DFT results

Compound & Space group & lab value & Method & Remark & Result \\
\hline
α-Mn$_{2}$V$_{2}$O$_{7}$ & - & ordered moment = 5.19 μB (alpha, triclinic, single crystal, for Mn, 4 K, single-crystal neutron diffraction refinement) & r2SCAN+U & the magnetic order is undecided & largest atomic moment 4.18 μB; magnetisation 0.83 T; lead of parallel spins over the best other order -1 meV per magnetic atom \\
Pb$_{15}$RhS$_{32}$ & C2 & - & hybrid DFT (HSE06) & the magnetic order is undecided & largest atomic moment 0.21 μB; magnetisation 0.01 T \\
LaCrTeO$_{6}$ & P$\bar{3}$1c & - & DFT (r2SCAN) & - & largest atomic moment 2.40 μB; magnetisation 0.00 T; lead of parallel spins over the best other order -7 meV per magnetic atom \\
La$_{2}$IrO$_{6}$ & P2$_{1}$/c & - & DFT (r2SCAN) & - & largest atomic moment 1.11 μB; magnetisation 0.00 T; lead of parallel spins over the best other order -21 meV per magnetic atom \\
U$_{4}$Hf$_{5}$P$_{10}$ & C2/m & - & DFT (r2SCAN) & - & largest atomic moment 2.07 μB; magnetisation 0.00 T; size of the spin polarisation at Fermi level 0.00 %; lead of parallel spins over the best other order -9.2 meV per magnetic atom \\
Rb$_{5}$Mn$_{2}$O$_{8}$(O$_{2}$)$_{2}$ & P$\bar{1}$ & - & DFT (r2SCAN) & - & largest atomic moment 0.74 μB; magnetisation 0.11 T \\
V7SiO20 & P-1 & - & r2SCAN+U & the magnetic order is undecided & largest atomic moment 0.65 μB; magnetisation 0.03 T; lead of parallel spins over the best other order 0.0 meV per magnetic atom \\
ThFeCoAl & Pmma & - & DFT (r2SCAN) & - & largest atomic moment 2.75 μB; magnetisation 0.59 T; size of the spin polarisation at Fermi level 13 %; lead of parallel spins over the best other order 12 meV per magnetic atom \\
BaScN3 & Cmme & - & r2SCAN+rVV10 & - & largest atomic moment 0.24 μB; magnetisation 0.00 T; lead of parallel spins over the best other order -65 meV per magnetic atom \\
Mn3Ge2 & R-3m & - & DFT (r2SCAN) & - & largest atomic moment 3.21 μB; magnetisation 0.00 T; size of the spin polarisation at Fermi level 0.00 %; lead of parallel spins over the best other order -96 meV per magnetic atom \\
Mn$_{2}$SnO$_{6}$ & P4$_{2}$/mnm & - & DFT (r2SCAN) & - & largest atomic moment 2.46 μB; magnetisation 0.00 T; lead of parallel spins over the best other order -41 meV per magnetic atom \\
CoNiBeSi & P2$_{1}$ & - & DFT (r2SCAN) & the magnetic order is undecided & largest atomic moment 0.78 μB; magnetisation 0.28 T; size of the spin polarisation at Fermi level 8 %; lead of parallel spins over the best other order 2 meV per magnetic atom \\
Hf$_{2}$VCrC$_{3}$ & Cm & - & DFT (r2SCAN) & - & largest atomic moment 1.44 μB; magnetisation 0.00 T; size of the spin polarisation at Fermi level 0.00 %; lead of parallel spins over the best other order -8 meV per magnetic atom \\
CaScGe & P4/nmm & - & DFT (r2SCAN) & - & largest atomic moment 0.47 μB; magnetisation 0.16 T; size of the spin polarisation at Fermi level 98 %; lead of parallel spins over the best other order 5 meV per magnetic atom \\
FeTaO4 & C2/m & FeTaO4 (P42/mnm): ordered moment = 2.96 μB (for Fe, 77 K) & r2SCAN+U & - & largest atomic moment 3.92 μB; magnetisation 0.00 T; lead of parallel spins over the best other order -79 meV per magnetic atom \\
Mn2AsTe & P-6m2 & - & DFT (r2SCAN) & - & largest atomic moment 4.04 μB; magnetisation 0.00 T; size of the spin polarisation at Fermi level 0.00 %; lead of parallel spins over the best other order -20 meV per magnetic atom \\
Li$_{5}$Mn$_{3}$N$_{3}$ & P$\bar{6}$2m & - & DFT (r2SCAN) & - & largest atomic moment 3.13 μB; magnetisation 0.00 T; size of the spin polarisation at Fermi level 0.00 %; lead of parallel spins over the best other order -241 meV per magnetic atom \\
Nb$_{4}$CoGa & Cmmm & - & DFT (r2SCAN) & - & largest atomic moment 1.61 μB; magnetisation 0.00 T; size of the spin polarisation at Fermi level 0.00 %; lead of parallel spins over the best other order -11 meV per magnetic atom \\
FeCoPt$_{2}$ & I4/mmm & - & DFT (r2SCAN) & - & largest atomic moment 3.38 μB; magnetisation 1.28 T; size of the spin polarisation at Fermi level 34 %; lead of parallel spins over the best other order 22 meV per magnetic atom \\
Cr$_{7}$Nb$_{5}$O$_{24}$ & Cmm2 & - & DFT (r2SCAN) & the magnetic order is undecided & largest atomic moment 2.35 μB; magnetisation 0.58 T; size of the spin polarisation at Fermi level 100 %; lead of parallel spins over the best other order 2 meV per magnetic atom \\
Li$_{12}$Al$_{13}$O$_{26}$ & P1 & - & DFT (r2SCAN) & the magnetic order is undecided & largest atomic moment 0.44 μB; magnetisation 0.03 T; lead of parallel spins over the best other order 0.0 meV per magnetic atom \\
Hf$_{3}$PdAl$_{2}$ & Fd$\bar{3}$m & - & DFT (r2SCAN) & the magnetic order is undecided & largest atomic moment 0.15 μB; magnetisation 0.11 T; size of the spin polarisation at Fermi level 16 %; lead of parallel spins over the best other order 2 meV per magnetic atom \\
A-Gd$_{2}$O$_{3}$ & - & - & DFT (r2SCAN) & - & largest atomic moment 6.84 μB; magnetisation 0.00 T; lead of parallel spins over the best other order -5 meV per magnetic atom \\
LaCo$_{2}$Ge$_{2}$ & I4/mmm & - & DFT (r2SCAN) & - & largest atomic moment 1.15 μB; magnetisation 0.00 T; size of the spin polarisation at Fermi level 0.00 %; lead of parallel spins over the best other order -25 meV per magnetic atom \\